DFT results

compound & symmetry & system & method & remark & static permittivity & measured \\
\hline
AlN & - & +1.6% biaxial strain in the (10-10) plane & PBEsol & - & 9 & unstrained AlN (wurtzite, P63mc): static permittivity 9.14 (quoted from earlier experiment) \\
hexagonal La2O2S & P-3m1 & +4.5% shear strain between [11-20] and [1-100] & PBE & - & 18 & - \\
MgZnO2 & P3m1 & -1% biaxial strain in the (10-10) plane & PBEsol & - & 16 & - \\
LaAgO2 & R-3m & at 5 GPa & PBEsol & - & 11 & - \\
spinel Y$_2$CdS$_4$ & - & +0.5% biaxial strain in the (001) plane & r2SCAN & - & 13 & - \\
BeTeO$_4$ & I-4, #82 & - & PBEsol & - & 6 & - \\
PbFCl & F-43m, #216 & - & LDA & doubtful & 80 & - \\
Sr2ZrSnO6 & P4/mbm & - & PBE & - & 30 & - \\
BiAlS$_3$ & R3c, #161 & - & PBEsol & - & 31 & - \\
Mg$_2$ZnO$_3$ & Immm, #71 & -2.4% biaxial strain in the (010) plane, other dimensions held & PBEsol & - & 12 & - \\
YSc2InN4 & P2/m & -0.5% uniaxial strain along [001] & PBE & doubtful & 57 & - \\
B1 CaSe & - & - & PBE & - & 13 & static permittivity 7.8 \\
ordered GaSe$_{0.5}$S$_{0.5}$ & P6$_3$mc, #186 & - & PBE+D3(BJ) & doubtful & 10 & - \\
ordered Zr$_{0.5}$Ti$_{0.5}$NBr & Pmm2, #25 & - & PBE+D3(BJ) & doubtful & 43 & - \\
Mg$_2$HgSeTe$_2$ & I-4m2, #119 & - & PBEsol & doubtful & 12 & - \\
K$_2$SiF$_6$ & Fm-3m, #225 & +0.5% biaxial strain in the (111) plane & LDA & - & 5 & - \\
cotunnite-type CaH$_2$ & - & -1.6% biaxial strain in the (010) plane & PBE & - & 11 & - \\
ordered Sc$_{0.5}$In$_{0.5}$N & P-3m1, #164 & - & PBE & doubtful & 48 & - \\
Ge$_2$ZrSnO$_6$ & R3m, #160 & at 6 GPa & PBEsol & - & 15 & - \\
ordered Al$_{0.25}$Ga$_{0.75}$P & P-43m, #215 & - & PBEsol & - & 12 & - \\
MgBe$_2$P$_2$ & P-3m1, #164 & - & PBEsol & - & 17 & - \\
HfSSe & P3m1, #156 & - & PBE+D3(BJ) & - & 35 & HfSSe (CdI2 type, P-3m1): static permittivity 37 (in the basal plane, 298 K, from oscillator fit to reflectance, infrared reflectance) \\
YGa2Al3N6 & P3m1 & - & PBE & - & 11 & - \\
rock-salt NaI & - & +2.4% biaxial strain in the (001) plane & PBE & - & 10 & unstrained NaI (NaCl structure, Fm-3m): static permittivity 7.28 (288 K, at 1 MHz) \\